## trigonal ordered ZnSe$_{0.5}$Te$_{0.5}$(11$\bar{2}$0) slab [P3m1, no. 156], 4.1 Å film
GGA-PBEsol results
ionization energy: 5.79 eV

## 1T-HfS2 [P-3m1], sheet, 2 layers
PBE+D3(BJ) results
nearest-neighbor distance averaged over all atoms: 2.538 Å
thickness t measured between outermost atomic centres: 8.699 Å
mean interlayer distance: 5.789 Å

## orthorhombic dirubidium sulfide [Pnma, no. 62]
r²SCAN+D4 results
theoretical largest spacing between adjacent energy levels near the Fermi level: 2.684 eV
theoretical energy of the lowest unoccupied state relative to the highest occupied state: 2.684 eV

## MgCdZnO3 [Imm2], (100) surface, 6.7 Å film
DFT-LDA results
EA: 4.86 eV

## tetragonal MoTaN(100) slab [P4/nmm, no. 129], 6.2 Å film
GGA-PBE results
work function φ: 3.84 eV

## orthorhombic VZrTi$_{2}$Ge$_{2}$Si$_{6}$ [C222, no. 21]
GGA-PBEsol results
volume: 14.5 Å³/atom

## orthorhombic Sn$_{8}$CuAu [C222, no. 21]
PET-MAD-S 1.6 (machine-learned potential) results
Hill shear modulus: 14.42 GPa
VRH-averaged elastic modulus E: 39.73 GPa

## trigonal GeSb$_{4}$Te$_{4}$ [P$\bar{3}$m1, no. 164], Sn substituting for Sb (Sn$_\text{Sb}$) (6-fold site), 1 in 16
PET-OMAD-S (machine-learned potential) results
energy of substitution: -0.43 eV

## tetragonal SnBa$_{3}$S$_{5}$ [I4/mcm, no. 140], neutral Ba vacancy (V$_\text{Ba}$) (8-fold site), 36-atom cell, from the pure elements
DFT-LDA results
remark: doubtful: it includes the strain energy of another functional's geometry
defect formation energy: 6.48 eV

## α-PbF2 [Pnma], In substituting for Pb, 25% In
DFT-LDA results
theoretical largest spacing between adjacent energy levels near the Fermi level: 2.107 eV
theoretical energy of the lowest unoccupied state relative to the highest occupied state: 0.000 eV
measured: undoped PbF2 (phase not stated): band gap = 5.8 eV (300 K)

## rhombohedral HfSnGe$_{2}$ [R3m, no. 160]
PET-OMAD-S (machine-learned potential) results
volume: 28.0 Å³/atom

## monoclinic Mo$_{2}$TiWTe$_{8}$ [Pm, no. 6]
PBE+D3(BJ) results
mean interlayer distance: 13.07 Å

## orthorhombic NiPtGeSi(100) slab [Pmn2$_{1}$, no. 31], 5.3 Å film
GGA-PBEsol results
surface energy: 1.69 J/m2

## orthorhombic ordered AlP$_{0.5}$As$_{0.5}$ [Pmn2$_{1}$, no. 31]
GGA-PBEsol results
volume: 21.7 Å³/atom

## orthorhombic MoW$_{2}$Si$_{6}$ [C222, no. 21], neutral Si vacancy (V$_\text{Si}$) (next to 1 Mo, 5 Si and 4 W), 36-atom cell, from the pure elements
GGA-PBEsol results
defect formation energy: 1.37 eV

## trirutile cobalt(II) tantalate(001) slab, 4.5 Å film
r2SCAN meta-GGA results
remark: doubtful
theoretical energy gap: 1.13 eV
measured: CoTa2O6 (P42/mnm): optical gap = 3.22 eV (taking the gap as direct, at an unstated temperature, by diffuse reflectance, on a powder)

## rhombohedral TlSbPBr(11$\bar{2}$0) slab [R3m, no. 160], 6.0 Å film
GGA-PBE results
EA: 3.95 eV

## Hf2CO [R-3m], Ti substituting for Hf, 1 in 14
GGA-PBEsol results
lattice constant a: 3.210 Å
unit-cell edge length c: 15.82 Å
avg. dopant–NN distance (6 neighbors): 2.258 Å
relative change in volume per atom: -1.015 %

## α-Sn [Fd-3m], As substituting for Sn, 1 in 32
LAK results
remark: doubtful
near-Fermi-level density of states (DOS, window half-width ≈ 0.4 eV): 0.114 states/eV per atom

## orthorhombic TiTa$_{2}$C$_{3}$ [Immm, no. 71]
r2SCAN meta-GGA results
near-Fermi-level density of states (DOS, window half-width ≈ 0.4 eV): 0.287 states/eV per atom

## 4H-cadmium diiodide [P6$_{3}$mc, no. 186], 2D form, 1 layer
DFT-LDA results
theoretical energy gap: 2.31 eV
measured: bulk CdI2 (P63mc): band gap = 3.47 eV (an indirect gap, at an unstated temperature, from the absorption edge)

## orthorhombic tridymite (silicon(IV) oxide) [C222$_{1}$, no. 20]
PBE+D3(BJ) results
remark: doubtful: it includes the strain energy of another functional's geometry
formation energy per atom: -2.81 eV/atom
measured: SiO2 (cristobalite): formation enthalpy = -909.5 kJ/mol, or -3.142 eV/atom (298 K)

## rhombohedral Sn$_{2}$CGe(11$\bar{2}$0) slab [R3m, no. 160], 7.9 Å film
GGA-PBE results
ionization energy: 4.21 eV

## monoclinic BiSb$_{3}$SeTe$_{5}$ [Cm, no. 8], 2D form, 2 layers
r²SCAN+rVV10 results
EA: 4.37 eV